CaLaPTe (R3m), on the lattice of CaLaAsTe by r²SCAN → average nearest-neighbor distance 3.065 angstrom, average nearest-neighbor distance at the 6-coordinate P site 3.021 angstrom
MgThI2Br4 (C2/m) by r2SCAN+rVV10 (remark: doubtful: it includes the strain energy of another functional's geometry) → ΔHf -1.87 eV per atom
In5Al2As4Bi3 (R3m) by SevenNet-l3i5 (machine-learned potential) → C44 12.91 GPa, VRH Poisson's ratio 0.350, longitudinal wave velocity of the polycrystalline aggregate 3.233 km/s, speed of sound (shear waves, polycrystal) 1.554 km/s, Debye temperature derived from elastic moduli 163.3 K
Na2SrPbBr6 (R3) by r²SCAN → volume per atom 33.6 Å3/atom
TaTiCN (P-6m2) by GGA-PBEsol → min. optical phonon freq. at Γ (imag. as negative) 50.16 1/cm
Be2Zn2S3Se (Pm) by AM05 → ΔHf -0.78 eV per atom
BeZn4Se5 (R3m) by PET-OMAD-S (machine-learned potential) → B0 64 GPa
CoMn8 (I4/mmm) by r²SCAN (remark: not the ground state; doubtful) → volume per atom 10.4 Å3/atom
MgBe3H4F4 (C2) by r2SCAN0 → calculated band gap Eg 8.29 eV
Ti3Rh5 (P4/mmm) by HSE → volume per atom 14.5 Å3/atom; vs observed: Ti3Rh5 (Pbam): volume 14.24 Å³/atom (diffraction)
Ga2AlP2Sb (I-4m2), at 4.5 GPa by AM05 → calculated Eg (direct) 0.569 eV
HfMnPtRh (F-43m) by HSE → calculated band gap Eg 0.00 eV
HfNi2Cu (P4/mmm) by r²SCAN → resistivity–mean free path product in the basal plane 11.45 10⁻¹⁶ Ω m², ρ0 × λ (∥ c) 34.59 10⁻¹⁶ Ω m²
α-B (R-3m), at 7.5 GPa by GGA-PBEsol → B0 246 GPa; vs observed: B (phase not stated) at ambient pressure: bulk modulus 178 GPa
W2GaSi3 (P4mm) by LDA → volume per atom 13.6 Å3/atom
ScZrZn2 (P4/mmm) by HSE → ΔHf -0.34 eV per atom